Simulation summary

Ga2SnGeS6 (space group Fdd2) by OFR2 → average volume per atom 23.7 Å³ per atom; vs expt.: volume = 23.79 Å³/atom (298 K, diffraction)
CeB4 (cerium tetraboride) (space group P4/mbm) by revPBE → average volume per atom 10.6 Å³ per atom; vs expt.: volume = 10.62 Å³/atom (diffraction)
β-sodium disulphide by BEEF-vdW → average volume per atom 22.7 Å³ per atom; vs expt.: Na2S2 (R-3m): volume = 26.23 Å³/atom (diffraction)
HgBaSe2 (space group Pmc2_1) by BLYP → average volume per atom 34.9 Å³ per atom; vs expt.: volume = 30.76 Å³/atom (153 K, diffraction)
LiZnPO4 (space group Cc) by r2SCAN+rVV10 → average volume per atom 11.7 Å³ per atom; vs expt.: volume = 11.97 Å³/atom (diffraction)
iseite (Mo3Mn2O8) by GGA-PBEsol → average volume per atom 11.1 Å³ per atom; vs expt.: volume = 11.50 Å³/atom (diffraction)
tetragonal potassium azide by revPBE+D3 → average volume per atom 17.0 Å³ per atom; vs expt.: volume = 16.62 Å³/atom (diffraction)
ScCl3 (space group R-3) by r2SCAN+D3 → average volume per atom 25.7 Å³ per atom; vs expt.: volume = 26.11 Å³/atom (293 K, diffraction)
Mo2N (dimolybdenum nitride) (space group I4_1/amd) by revPBE → average volume per atom 12.2 Å³ per atom; vs expt.: volume = 11.76 Å³/atom (diffraction)
TiNiSb (space group F-43m) by GGA-PBEsol → average volume per atom 16.9 Å³ per atom; vs expt.: volume = 16.92 Å³/atom (diffraction)
dioptase (CuSiO3·H2O) by optB86b-vdW → average volume per atom 10.1 Å³ per atom; vs expt.: volume = 9.99 Å³/atom (diffraction)
wurtzite BeO (space group P63mc) by PBEsol, at 300 K with vibrations, on the crystal relaxed again in that → average volume per atom 7.0 Å³ per atom; vs expt.: volume = 6.90 Å³/atom (diffraction)